MACE-MPA-0 (machine-learned potential) gives the iridium nickel silicide IrNi3Si8 [Cmmm] an atomic volume of 14.0 Å³ per atom. GFN1-xTB (tight binding) predicts that In2GaAl2P5 [Cm] (+2.25% biaxial strain in the (100) plane, other dimensions held) has an energy relative to the unstrained structure of 11.66 meV atom⁻¹ and an average in-plane stress (tensile positive) of 3.380 GPa. GGA-PBE gives InGa3As2Sb2 [Pm] (-3% biaxial strain in the (001) plane) an energy relative to the unstrained structure of 17.49 meV atom⁻¹ and an average in-plane stress (tensile positive) of -3.302 GPa. GGA-PBE predicts that the tantalum vanadium oxide TaVO5 [C2/m] has an atomic volume of 13.2 Å³ per atom. Experimentally, TaVO5 (Pnma) has a volume of 16.19 Å³/atom (diffraction). HSE06@PBE predicts that AlB2N2P [Cm] (-1.5% strain along the [001] axis, no transverse cell relaxation) has a calculated direct band gap of 2.919 eV. PBE+D3(BJ) predicts that beta-Si3N4 has a calculated band gap of 4.24 eV. Experimentally, Si3N4 (amorphous) has a band gap of 5.0 eV (298 K). r2SCAN+SOC predicts that ordered Sn0.7Si0.3 [Imm2] (+2% (001) biaxial strain) has a D(E) averaged from about 0.2 eV below to about 0.2 eV above EF of 0.487 states/eV per atom. GGA-PBE gives LiTaO3 [Pm-3m] a calculated direct band gap of 3.104 eV. Measurements on LiTaO3 (R3c) find a smallest direct gap of 4.9 eV (298 K). PET-OMat-S (machine-learned potential) predicts that Zr4Co7Ge6 [Im-3m] (+0.8% biaxial strain in the (001) plane) has an atomic volume of 14.6 Å³ per atom. GGA-PBE gives CdZnTe2 [P3m1] (at 1.5 GPa) (remark: without LO-TO splitting) a maximum zone-center phonon frequency (no LO-TO splitting) of 188 cm⁻¹. r²SCAN predicts that K2SeBr6 [Fm-3m] (external pressure of 2 GPa) has an atomic volume of 29.2 Å³ per atom. In the lab, K2SeBr6 (Fm-3m) at ambient pressure shows a volume of 30.91 Å³/atom (diffraction). PET-OMAD-S (machine-learned potential) gives the hafnium vanadium carbide Hf2VC3 [C2/m] (+1% [010] uniaxial strain) an energy relative to the unstrained structure of 1.359 meV atom⁻¹ and a stress along the uniaxial loading direction (positive for tension) of 3.993 GPa. PBE0@PBE gives YLiS2O8 [Amm2] (external pressure of 10 GPa) a calculated direct band gap of 8.493 eV. rVV10 gives ε-MoO3 a mass per unit volume of 4.626 g cm⁻³, an average nearest-neighbor distance of 1.777 Å, a length of lattice vector a of 3.945 Å, a b of 3.715 Å, a cell parameter along the c axis of 7.247 Å and a ∠(a, c) of the conventional cell of 103.3 deg. Experimentally, it has a = 3.954, b = 3.687, c = 7.095 Å (on the paper's own axes). Experimentally, MoO3 (molybdite, orthorhombic, Pnma) has a density of 4.692 g/cm³ (294 K). PBE+D3(BJ) predicts that a 2D sheet of ordered Hg0.5Zn0.5I2 has a calculated direct band gap of 2.068 eV. rev-vdW-DF2 predicts that GeReS2Se2 [P3m1] has a formation enthalpy of -0.16 eV/atom. SevenNet-l3i5 (machine-learned potential) predicts that Ge [Cmcm] has an atomic volume of 25.8 Å³ per atom. Measurements on Ge (Fd-3m) find a volume of 22.64 Å³/atom (298 K, diffraction). PBE+D2 gives the manganese chloride MnCl2 [P-3m1] (remark: not the ground state) a calculated band gap of 1.67 eV. r2SCAN+rVV10 predicts that ordered WGe0.5Si1.5 [Pm] (+3% [001] uniaxial strain) has a D(E) averaged from about 0.4 eV below to about 0.4 eV above EF of 0.130 states/eV per atom. r²SCAN gives the hafnium molybdenum niobium nitride Hf3MoNb2N6 [P-3m1] a mass per unit volume of 11.29 g cm⁻³, an average nearest-neighbor distance of 2.211 Å, a length of lattice vector a of 3.159 Å, a cell parameter along the c axis of 15.34 Å and a mean bond length between the Mo site and its 6 nearest neighbours of 2.238 Å. GGA-PBEsol predicts that LiZn3SbO6 [R-3c] has a calculated direct band gap of 1.569 eV. PW91 predicts that the tungsten hafnium oxide WHfO4 [I-4m2] (external pressure of 5 GPa) has a D(E) averaged from about 0.2 eV below to about 0.2 eV above EF of 0.366 states/eV per atom. GGA-PBEsol predicts that ordered Y3Sc0.5In0.5N4 [P2/m] has a calculated direct band gap of 0.407 eV. PBE+U predicts that double perovskite Ca2FeReO6 has an atomic volume of 12.1 Å³ per atom.